Compound	Symmetry	System	Method	Remark	top zone-centre optical mode [1/cm]	lab value
Bi2Te2Se	R-3m, no. 166	-4.5% biaxial (0001) strain at constant perpendicular cell length	DFT-LDA	without LO-TO splitting	169	unstrained Bi2Te2Se (R-3m): highest zone-centre phonon = 154.7 cm⁻¹ (4 K, Raman scattering)
GaAlSb2	P-4m2, no. 115	-	PET-OMAD-S (machine-learned potential)	without LO-TO splitting	322	-
fluorite-type SrCl2	Fm-3m	-	r2SCAN+D3(BJ)-ATM	without LO-TO splitting	187	-
ScGe2TaO6	Fm-3m, no. 225	-	DFT (PBE)	without LO-TO splitting	881	-
Pb2LaPS6	C2/m	-	PET-MAD-S 1.6 (machine-learned potential)	without LO-TO splitting	361	-
ScInN2	R-3m	-4.5% uniaxial strain along [0001]	RPBE	without LO-TO splitting	567	-
MnHgSi	F-43m, no. 216	-	SevenNet-l3i5 (machine-learned potential)	not the ground state; without LO-TO splitting	171	-
NiFe5	P-3m1, no. 164	-	MACE-MPA-0 (machine-learned potential)	without LO-TO splitting	205	-
SiSn	Pmma, no. 51	-	GFN1-xTB (tight binding)	without LO-TO splitting	461	-
ScVMo2	P2/m	+3% biaxial strain in the (010) plane, other dimensions held	PET-MAD-S 1.6 (machine-learned potential)	without LO-TO splitting	281	-
SiGe	P-3m1	+2.4% biaxial strain in the (0001) plane	GFN1-xTB (tight binding)	without LO-TO splitting	395	Si0.5Ge0.5 (diamond-type random alloy, Fd-3m): highest zone-centre phonon = 490 cm⁻¹ (film, 300 K, Raman scattering)
Si5CGe4	Imm2, no. 44	biaxially strained by +1% in the (001) plane	GFN1-xTB (tight binding)	without LO-TO splitting	599	-
Sn2Pb3S2Se3	R3m, no. 160	-	DFT (PBEsol)	without LO-TO splitting	218	-
B2NP	P-3m1, no. 164	-	GFN1-xTB (tight binding)	without LO-TO splitting	1132	-
Al7Pb	P4/mmm, no. 123	-	BLYP	without LO-TO splitting	259	-
Hf2WSiO8	Pm, no. 6	-	PET-OMat-S (machine-learned potential)	without LO-TO splitting	843	-
1T-PtSe2	P-3m1	+0.8% biaxial strain in the (0001) plane	optB88-vdW	doubtful: it relaxed to a cell whose proportions differ from the given one's by over 8%; without LO-TO splitting	214	-
SnLi2F6	P-31m, no. 162	-	DFT (PBE)	without LO-TO splitting	532	-
WNbMo2	P2/m	-	DFT (PBEsol)	without LO-TO splitting	263	-
Sb2Te3	-	two-dimensional structure, strained +3% along both in-plane axes	DFT-LDA	without LO-TO splitting	168	-
SiO2	P3_121, no. 152	biaxially strained by +1.2% in the (0001) plane	DFT (PBEsol)	without LO-TO splitting	1137	unstrained SiO2 (P3221): highest zone-centre phonon = 1157 cm⁻¹ (1.5 K, infrared reflectivity fit)
Al2Mg	Fd-3m, no. 227	+1.5% biaxial (001) strain at constant perpendicular cell length	DFT (PBEsol)	without LO-TO splitting	419	-
wurtzite BN	-	-3% biaxial (10-10) strain at constant perpendicular cell length	PET-OMAD-S (machine-learned potential)	without LO-TO splitting	1172	unstrained BN (hexagonal, AA' stacking, P63/mmc): highest zone-centre phonon = 1366 cm⁻¹ (Raman spectroscopy)
NbTaP2	Pc, no. 7	-	PET-OMat-S+D3(BJ) (machine-learned potential)	without LO-TO splitting	418	-